MACE-MPA-0 (machine-learned potential) gives ZnBeSe2 (Pmc2_1) (remark: without LO-TO splitting) an ω_max(Γ) of 498 cm-1. rVV10 gives H3S2 (P1) (under 1.5 GPa pressure) (remark: without LO-TO splitting) an ω_max(Γ) of 2573 cm-1. optB88-vdW predicts that fluorite-type PtSn2 (Fm-3m) (-1.2% biaxial strain in the (110) plane) (remark: without LO-TO splitting) has an ω_max(Γ) of 135 cm-1. PET-OMat-S (machine-learned potential) predicts that GaNi2Pd (P4/mmm) (-1.6% (110) biaxial strain) (remark: without LO-TO splitting) has an ω_max(Γ) of 265 cm-1. HSE06 hybrid DFT predicts that ZnCu2Cl4 (P-42m) (remark: without LO-TO splitting) has an ω_max(Γ) of 277 cm-1. r2SCAN meta-GGA predicts that CoFe2 (P-3m1) (remark: without LO-TO splitting) has an ω_max(Γ) of 305 cm-1. DFT (PBEsol) gives Ca3SnSe4 (Cmmm) (remark: without LO-TO splitting) an ω_max(Γ) of 233 cm-1. DFT (PBEsol) predicts that Ga2ZnCuBa2 (P-6m2) (remark: without LO-TO splitting) has an ω_max(Γ) of 189 cm-1. N12 gives gamma-TeO2 (P212121) (+4.5% shear strain between [010] and [001]) (remark: without LO-TO splitting) an ω_max(Γ) of 805 cm-1. In experiments on unstrained TeO2 (alpha-TeO2 tetragonal, P41212), the highest zone-centre phonon is 784 cm⁻¹ (single crystal, polarized Raman). optPBE-vdW predicts that Sb2S2Se (R-3m) (under 3 GPa pressure) (remark: without LO-TO splitting) has an ω_max(Γ) of 278 cm-1. DFT (PBEsol) predicts that RhSrCl6 (R-3m) (remark: without LO-TO splitting) has an ω_max(Γ) of 339 cm-1. DFT (PBEsol) gives 2H-CuYO2 (P6_3/mmc) (uniaxially strained by +1.6% along [0001], zero transverse strain) (remark: without LO-TO splitting) an ω_max(Γ) of 701 cm-1. PET-OMat-S (machine-learned potential) gives AlCuCoTi (Pmmm) (remark: without LO-TO splitting) an ω_max(Γ) of 336 cm-1. r2SCAN meta-GGA predicts that Sc3S2 (R-3m) (+6.75% shear deformation between [11-20] and [0001]) (remark: without LO-TO splitting) has an ω_max(Γ) of 362 cm-1. PET-OMAD-S+D3(BJ) (machine-learned potential) gives InGeSbS (P3m1) (remark: without LO-TO splitting) an ω_max(Γ) of 267 cm-1. MACE-MPA-0 (machine-learned potential) gives InAgHf (P6_3/mmc) (remark: without LO-TO splitting) an ω_max(Γ) of 180 cm-1. rVV10 predicts that Ga2SeTe2 (R-3m) (remark: without LO-TO splitting) has an ω_max(Γ) of 160 cm-1. SevenNet-l3i5 (machine-learned potential) gives Ag3ZnPt4La2 (C222) (+2% (100) biaxial strain, out-of-plane dimension fixed) (remark: without LO-TO splitting) an ω_max(Γ) of 156 cm-1. DFT (PBEsol) predicts that Ti3CuN (P63/mmc) (remark: without LO-TO splitting) has an ω_max(Γ) of 827 cm-1. DFT (PBEsol) predicts that NbTaSi3C5 (P3m1) (remark: without LO-TO splitting) has an ω_max(Γ) of 788 cm-1. DFT (PBEsol) predicts that SnHgCu2STe3 (Cm) (remark: without LO-TO splitting) has an ω_max(Γ) of 288 cm-1. MACE-MPA-0 (machine-learned potential) predicts that PdBaSiGe2 (I4mm) (+1% (100) biaxial strain) (remark: without LO-TO splitting) has an ω_max(Γ) of 249 cm-1. LDA+U predicts that Ba3InO (Pm-3m) (remark: without LO-TO splitting) has an ω_max(Γ) of 158 cm-1. r2SCAN+rVV10 gives Ti4HfSe10 (P-3m1) (at the lattice parameters of HfZr4Se10) (remark: without LO-TO splitting) an ω_max(Γ) of 263 cm-1. r2SCAN+D3(BJ)-ATM gives MgSrS4 (I222) (remark: without LO-TO splitting) an ω_max(Γ) of 467 cm-1. DFT (PBEsol) gives Ni4TaHfSi4 (Cmmm) (remark: without LO-TO splitting) an ω_max(Γ) of 546 cm-1. DFT (PBEsol) gives PdPtHf4 (P4/mmm) (-1.2% [001] uniaxial strain) (remark: without LO-TO splitting) an ω_max(Γ) of 177 cm-1. HSE06 hybrid DFT gives CoAuO2 (P6_3/mmc) (remark: without LO-TO splitting) an ω_max(Γ) of 711 cm-1. optPBE-vdW predicts that GaCo3Sc2 (R-3m) (under 5 GPa pressure) (remark: without LO-TO splitting) has an ω_max(Γ) of 358 cm-1. r2SCAN meta-GGA gives Ru2LaSi2N (I4/mmm) (-3% [110] uniaxial strain) (remark: without LO-TO splitting) an ω_max(Γ) of 957 cm-1. HSE12 gives Lu3AuO6 (P-1) (on the lattice of Lu3CuO6) (remark: without LO-TO splitting) an ω_max(Γ) of 741 cm-1. r2SCAN meta-GGA gives AgCsBr2 (R-3m) (at the lattice parameters of RbAgBr2) (remark: without LO-TO splitting) an ω_max(Γ) of 132 cm-1.